1. scandium gallium nitride (ScGaN2) (P3m1): mBJ calculated lowest direct band-gap energy E_dir 3.377 eV
2. spinel CdAl2O4: PBE average volume per atom 10.9 A^3/atom
3. BaO6BrCl (Cc): PBEsol a-axis lattice constant 12.10 Å, lattice parameter b 8.070 Å, lattice parameter c 8.403 Å, density ρ 3.646 g/cm^3, mean NN distance 1.715 Å, β (conventional cell) 129.3 deg
4. Ga5As4Sb (R3m): PET-OMat-S (machine-learned potential) average volume per atom 25.0 A^3/atom
5. copper nickel selenide (Cu2NiSe3) (P-6m2), at 4.5 GPa: HSE06 (remark: doubtful: the run may have ended in a false, metastable or unconverged electronic or spin state) largest atomic spin magnetic moment 1.063 Bohr magnetons
6. lithium manganese cobalt oxide (Li7Mn4CoO12) (C2): PBEsol (remark: not the ground state) net magnetic moment μ 0.58 Bohr magnetons per atom
7. YFe5 intermetallic (P6/mmm), -3% biaxial strain in the (0001) plane: SevenNet-0 (machine-learned potential) average volume per atom 13.8 A^3/atom [expt.: unstrained YFe5 (P6/mmm): volume 13.90 Å³/atom (diffraction)]
8. Rb2AgSbCl6 (Fm-3m), +2.4% biaxial strain in the (111) plane: r2SCAN+D3(BJ) calculated bandgap energy 1.52 eV
9. Ge15Si (P3m1), +1.2% biaxial strain in the (0001) plane: Tersoff (force field) average volume per atom 22.9 A^3/atom
10. barium zirconium tin oxide (Ba2ZrSnO6) (Fm-3m), on the lattice of Ba2TiSnO6: WC hole conductivity effective mass (directional harmonic mean) 1.123 m_0
11. FePd (R-3m): PW91 DOS within ~0.2 eV of EF 0.928 states/eV per atom, average vF 3.678 10⁵ m/s, spin polarisation in the vicinity of the Fermi level -70.31 %, largest atomic spin magnetic moment 2.996 Bohr magnetons [expt.: FePd (CuAuI type, P4/mmm): ordered moment 2.85 μB (for Fe)]
12. NiAs-type MoN (P63/mmc): AM05 DOS within ~0.2 eV of EF 0.474 states/eV per atom, average vF 6.881 10⁵ m/s